DFT results

## famatinite-type Cu3AsSe4, -0.75% uniaxial strain along [001]
PET-OMat-S (machine-learned potential) results
volume: 22 Å³/atom

## Mo4S5Se3 (space group Cm), -2.4% biaxial strain in the (100) plane
PBE+D3(BJ) results
lattice constant a: 25.44 Å
cell length b: 3.119 Å
lattice constant c: 5.400 Å
volumetric mass density: 6.195 g/cc
average nearest-neighbor distance ⟨dNN⟩: 2.416 Å
shortest S nearest-neighbour distance: 2.381 Å

## hexagonal CoRu (space group P6_3/mmc)
r2SCAN results
volume: 12 Å³/atom

## rhombohedral TaBGe2 (space group R3m)
revTPSS results
calculated bandgap energy: 0.0 eV

## Ag2AuNbO4 (space group P-6m2)
PBEsol results
remark: doubtful: the k-mesh, or the interpolation on it, may be too coarse
density of states within about 0.2 eV of the Fermi energy: 0.174 states/eV per atom

## cubic GaAl3N4 (space group P-43m)
SCAN results
volume: 11 Å³/atom

## CoFe (space group R-3m)
PBE results
volume: 11 Å³/atom
observed: CoFe (Pm-3m): volume 11.66 Å³/atom (diffraction)

## monoclinic ZrO2 (space group P21/c), +1% biaxial strain in the (001) plane
PBE results
remark: doubtful
directional harmonic mean hole mass ⟨1/mh*⟩⁻¹: 2.401 mₑ

## Cd3S2Te (space group P3m1), -1% biaxial strain in the (0001) plane
HSE06 results
calculated bandgap energy: 0.5 eV

## Mn2PdZn (space group P4/mmm)
PBE results
total magnetic moment per atom: 0.0 μB per atom

## trigonal Sn5Si7 (space group P3m1)
TPSS results
remark: doubtful: it includes the strain energy of another functional's geometry
enthalpy of formation: 0.2 eV per atom

## tetragonal Sr3ZnFe2O6 (space group P4/mmm)
PBEsol results
density of states within about 0.4 eV of the Fermi energy: 0.383 states/eV per atom
spin polarisation of the electronic states near the Fermi level: -66.90 %
largest local magnetic moment (spin contribution): 2.736 μ_B